Computed values

YNi2B2C (No. 139), -1.5% biaxial strain in the (110) plane by GGA-PBE -> electronic DOS in a window of about ±0.2 eV centered on the Fermi energy 0.469 states/eV per atom, strain energy 5.756 meV atom⁻¹, mean in-plane stress σ∥ (positive = tensile) -5.737 GPa
SnP2S6, 2D sheet, +4% biaxial strain in its plane by HSE06 -> theoretical Eg (direct) 2.419 eV
RuPt (No. 166), -0.5% biaxial strain in the (0001) plane by PET-MAD-S 1.6 (machine-learned potential) (remark: without LO-TO splitting) -> ω_max(Γ) 226 cm-1
TaHfCN (No. 25) by rVV10 -> ΔHf -0.7 eV/atom
W2Sn2S3Se5 (No. 156) by PBE+D3(BJ) -> ΔHf -0.3 eV/atom
NbN (No. 225) by PET-OMAD-S (machine-learned potential) -> Hill-averaged shear modulus GH 168.0 GPa, isotropic Young's modulus in the Voigt–Reuss–Hill (VRH) scheme 434.6 GPa, elastic stiffness coefficient c11 688.1 GPa, elastic stiffness coefficient c12 181.5 GPa, elastic stiffness coefficient c44 126.9 GPa, Poisson's ratio (Hill) 0.293 [measured: shear modulus = 165 GPa (Voigt average of elastic constants measured by neutron scattering), Young's modulus = 400 GPa (sound velocity), C11 = 608 GPa (295 K, neutron scattering), C12 = 134 GPa (295 K, neutron scattering), C44 = 117 GPa (295 K, neutron scattering), Poisson's ratio = 0.26 (sound velocity)]
SnReSSe3 (P3m1), -2% biaxial strain in the (0001) plane by PBE+D3(BJ) -> ε⊥ (normal to the (0001) plane) 2.026 %
Mo6NiSe8 (No. 148) by GGA-PBEsol -> electronic DOS in a window of about ±0.4 eV centered on the Fermi energy 0.710 states/eV per atom, degree of spin polarisation around EF -5.93 %, maximum local spin moment 0.155 μ_B
Pd3P2S8 (No. 164), -3% uniaxial strain along [1-100] by rev-vdW-DF2 -> volume 23 Å³ per atom [measured: unstrained Pd3P2S8 (P-3m1): volume = 22.54 Å³/atom (diffraction)]
MgHgBi (F-43m) by GGA-PBEsol -> ρ_calc 8.645 g/cc, mean nearest-neighbour distance 3.002 Å, a 6.934 Å, average distance from the Hg site to its 8 nearest neighbors 3.002 Å
TbRhSi3 (No. 107), -1.5% biaxial strain in the (001) plane by CHGNet 0.3.0 (machine-learned potential) -> strain energy 0.491 meV atom⁻¹, mean in-plane stress σ∥ (positive = tensile) -0.376 GPa
WO3 (No. 113), +2.4% biaxial strain in the (001) plane, other dimensions held by r²SCAN -> strain energy 16.27 meV atom⁻¹, mean in-plane stress σ∥ (positive = tensile) 7.309 GPa